Simulation summary

Bi substituting for Se in Cd2SSe (space group P3m1) (1 in 9) was studied in HSE06 (remark: doubtful), where its net spin moment of the cell equals 1 μB.
A Cl$_{O}$ center (site 2 of 4) in Ca$_{2}$GeO$_{4}$ (space group #14) (on 1 of 16 sublattice sites) was studied in PW91 (remark: doubtful: it includes the strain energy of another functional's geometry), where its substitution energy equals 3.59 eV.
Within PBE, FeSi$_{2}$ (space group #225) is found to have a lattice constant a of 5.387 Å, a density of 4.758 g/cm³, a mean distance to the nearest neighbour of 2.333 Å and a shortest distance between two atoms of 2.333 Å. Experiment gives FeSi2 (Fm-3m) a = 5.43 Å (γ, cubic CaF2 type, metastable phase). Experiment gives FeSi2 (β, orthorhombic, Cmce) a density of 4.93 g/cm³ (X-ray).
Within revPBE, NbWS$_{4}$ (space group #187) is found to have a density of states within about 0.4 eV of the Fermi level of 0.361 states/eV per atom.
Within revPBE+D3(BJ), a neutral Li$_{C}$ center in LiC (space group #71) (32 atoms/cell) is found to have a net spin moment of the cell of 1 μB and a largest spin moment on one atom of 0.243 μB.
An ultrathin sheet of PbBr$_{2}$ (space group #62) (2L) was studied in rev-vdW-DF2, where its mean distance to the nearest neighbour equals 3.057 Å, its height between the outermost atoms equals 9.935 Å and its mean spacing of the layers equals 6.529 Å.
Within r2SCAN, ThCr$_{2}$B$_{6}$ (space group #71) is found to have a lattice constant a of 3.106 Å, a lattice constant b of 6.554 Å and a lattice constant c of 8.341 Å. As measured, it has a = 3.158, b = 6.591, c = 8.364 Å (diffraction, on the paper's own axes).
Within PBEsol+D3(BJ), RbLiO (space group #62) (remark: doubtful: it includes the strain energy of another functional's geometry) is found to have a formation energy of -1.51 eV per atom.
a (0001)-oriented Ni$_{3}$Sn surface (space group #194) (6.3 Å thick layer) was studied in PBEsol, where its work function equals 4.80 eV.
The (010) surface of Cd2MnS3 (space group Imm2) (6.0 Å film) was studied in PBEsol, where its electron affinity equals 4.15 eV.
Within PET-OMAD-S (machine-learned potential), the (11-20) Zn2AsBr surface (space group R3m) (film 6.1 angstroms in thickness) is found to have a surface energy of 0.25 J/m².
Within PBE0@PBE, Ga$_{2}$SeS (space group #8) is found to have a calculated band gap of 2.59 eV.